{"formula": "Ba4CaZn", "sg": "P4/mmm", "xc": "MS-B86bl", "calculated bandgap energy [eV]": 0.00}
{"formula": "Cs2PtF6", "sg": "Fm-3m", "xc": "PBE0@PBE", "calculated bandgap energy [eV]": 5.65}
{"formula": "Cd3STe2(100)", "sg": "Imm2", "case": "11.1 Å film", "xc": "DFT (LDA)", "calculated bandgap energy [eV]": 1.18}
{"formula": "CdSe(001)", "sg": "P42/mnm", "case": "8.6 Å film", "xc": "DFT (LDA)", "calculated bandgap energy [eV]": 1.53, "observed": "bulk CdSe (hexagonal, P63mc): band gap = 1.8 eV"}
{"formula": "PtPdCu2", "case": "(110) film, about 8 Å thick", "xc": "HSEsol", "calculated bandgap energy [eV]": 0.00}
{"formula": "SnAsTe3", "sg": "R3m", "case": "atomically thin sheet, 1 layer", "xc": "r2SCAN+rVV10", "calculated bandgap energy [eV]": 0.00}
{"formula": "Cu2Ni3Sn2", "sg": "Cm", "case": "(010) surface, 3.9 Å film", "xc": "HISS", "calculated bandgap energy [eV]": 0.00}
{"formula": "Ni2CuTe4S2", "sg": "Cm", "xc": "HSE06+D3(BJ)", "calculated bandgap energy [eV]": 0.00}
{"formula": "NbPt3(100)", "sg": "Pmmn", "case": "6.8 Å film", "xc": "hybrid DFT (HSE06)", "calculated bandgap energy [eV]": 0.00}
{"formula": "Y2Cu2GeSn", "sg": "P3m1", "xc": "hybrid DFT (HSE06)", "calculated bandgap energy [eV]": 0.00}
{"formula": "Ti5WZn2", "sg": "I4/mmm", "case": "(100) surface, 6.8 Å film", "xc": "HISS", "calculated bandgap energy [eV]": 0.00}
{"formula": "AgHgSCl", "sg": "Pmma", "xc": "PBEsol+D3(BJ)", "calculated bandgap energy [eV]": 1.31}
{"formula": "Mo3WCr9", "sg": "R3m", "xc": "r2SCAN+rVV10", "calculated bandgap energy [eV]": 0.00}
{"formula": "MgPt2Ni(100)", "sg": "I4/mmm", "case": "7.8 Å film", "xc": "DFT (r2SCAN)", "calculated bandgap energy [eV]": 0.00}
{"formula": "TiIrPt(10-10)", "sg": "P63/mmc", "case": "11.3 Å film", "xc": "r2SCAN+D3(BJ)-ATM+SOC", "calculated bandgap energy [eV]": 0.00}
{"formula": "PtAu4Ag", "sg": "Cmc21", "xc": "hybrid DFT (HSE06)", "calculated bandgap energy [eV]": 0.00}
{"formula": "Na2AgCl3", "sg": "Fmmm", "xc": "M06-SX", "calculated bandgap energy [eV]": 3.83}
{"formula": "La4CuZn", "sg": "P4/mmm", "xc": "DFT (r2SCAN)", "calculated bandgap energy [eV]": 0.00}
{"formula": "SrAcO2I", "sg": "I4mm", "xc": "DD-r2SCANH", "calculated bandgap energy [eV]": 5.28}
{"formula": "CaLaPd4Ga2(11-20)", "sg": "P-6m2", "case": "10.9 Å film", "xc": "hybrid DFT (HSE06)", "calculated bandgap energy [eV]": 0.00}
{"formula": "YAlC(110)", "sg": "Cmcm", "case": "16.2 Å film", "xc": "rMS-RPBEl", "calculated bandgap energy [eV]": 0.00}
{"formula": "Y2CuSe(100)", "sg": "Cmcm", "case": "3.9 Å film", "xc": "hybrid DFT (HSE06)", "calculated bandgap energy [eV]": 0.00}
{"formula": "Mg3RhGa2", "sg": "Immm", "xc": "DFT (PBEsol)", "calculated bandgap energy [eV]": 0.00}
{"formula": "Au2Cu2AlIn3Te8", "sg": "C2", "xc": "hybrid DFT (HSE06)", "calculated bandgap energy [eV]": 0.79}
{"formula": "Zr3FeAl3Si2", "sg": "P-62m", "xc": "HISS", "calculated bandgap energy [eV]": 0.00}
{"formula": "MgLa2Y", "sg": "I-4m2", "case": "(100) surface, 7.4 Å film", "xc": "HISS", "calculated bandgap energy [eV]": 0.00}
{"formula": "RhPt4(0001)", "sg": "R-3m", "case": "11.2 Å film", "xc": "hybrid DFT (HSE06)", "calculated bandgap energy [eV]": 0.00}
{"formula": "Be2Pr2GeO7(100)", "sg": "P-421m", "case": "3.8 Å film", "xc": "DFT (PBEsol)", "remark": "not the ground state; doubtful: the gap is so narrow that the bands may be crossed or inverted", "calculated bandgap energy [eV]": 0.05}
{"formula": "Ru2IrSi3", "sg": "P4/mmm", "case": "(101) surface, 11.2 Å film", "xc": "hybrid DFT (HSE06)", "calculated bandgap energy [eV]": 0.00}
{"formula": "CsAgCl2(001)", "sg": "P4/nmm", "case": "9.7 Å film", "xc": "r2SCAN+D4", "calculated bandgap energy [eV]": 2.92, "observed": "bulk CsAgCl2 (Cmcm): optical gap = 4.17 eV (powder, UV-vis spectrum)"}
{"formula": "NiPS", "sg": "Pca21", "xc": "hybrid DFT (HSE06)", "calculated bandgap energy [eV]": 0.00}
{"formula": "Ni3Sn-type UPt3(0001)", "case": "5.0 Å film", "xc": "hybrid DFT (HSE06)", "calculated bandgap energy [eV]": 0.00, "observed": "bulk UPt3 (P63/mmc): band gap = 0 eV (a metal, no gap)"}